DFT results

When MgSO4 [Cmcm] (at 5 GPa) is calculated with PET-OMAD-S (machine-learned potential) (remark: without LO-TO splitting), the highest optical phonon frequency at Γ is 1264 cm⁻¹. Experimentally, MgSO4 (Pnma) at ambient pressure has a highest zone-centre phonon of 1256 cm⁻¹ (powder, Raman spectroscopy).
When anatase HfO2 [I41/amd] (+2% uniaxial strain along [001], other dimensions held) is calculated with hybrid DFT (HSE06), the computed direct band gap is 6.391 eV. As measured, unstrained HfO2 (phase not stated) has a smallest direct gap of 5.9 eV.
When InP [No. 194] is calculated with PET-OMat-S (machine-learned potential), the average volume per atom is 21.6 Å³/atom. Experimentally, InP (F-43m) has a volume of 25.41 Å³/atom (diffraction).
When NaAlS2 [R-3m] (on the lattice of AgAlS2) is calculated with DFT (r2SCAN), the average nearest-neighbour interatomic distance is 2.390 Å and the average Na-site bond length (2 nearest neighbors) is 2.404 Å.
We ran LAK on Ba2CuAgO8 [P1] (remark: doubtful: it includes the strain energy of another functional's geometry) and found that its E_form is -1.23 eV atom⁻¹.
When SrRuHgH6 [No. 160] is calculated with r2SCAN+D3(BJ)+SOC, the average volume per atom is 11.1 Å³/atom.
When MgPbPAs [No. 24] is calculated with DFT-PBEsol, the G_H is 19.66 GPa, the E_Hill is 51.97 GPa, the ν (Hill average) is 0.321, the longitudinal acoustic velocity (polycrystalline average) is 3.833 km/s, the speed of sound (shear waves, polycrystal) is 1.966 km/s and the Debye temperature (elastic) is 217.1 K.
When TiMo2Ni9 [No. 69] is calculated with PET-OMat-S (machine-learned potential), the G_H is 87.41 GPa, the E_Hill is 230.4 GPa, the ν (Hill average) is 0.318, the longitudinal acoustic velocity (polycrystalline average) is 6.027 km/s, the speed of sound (shear waves, polycrystal) is 3.114 km/s and the Debye temperature (elastic) is 456.1 K.
When Mg2SeTe [No. 123] is calculated with DFT-PBEsol, the average volume per atom is 23.1 Å³/atom.
When Ga3BSb4 [No. 160] is calculated with mTASK, the DOS near E_F (about ±0.2 eV) is 0.025 states/eV per atom.
When Sc2PbTiO6 [No. 146] is calculated with MS2, the computed band gap is 2.76 eV.
We ran PET-OMat-S (machine-learned potential) on Hf2AlC [R-3m] and found that its C44 is 75.12 GPa, its ν (Hill average) is 0.233, its longitudinal acoustic velocity (polycrystalline average) is 5.003 km/s, its speed of sound (shear waves, polycrystal) is 2.951 km/s and its Debye temperature (elastic) is 380.9 K.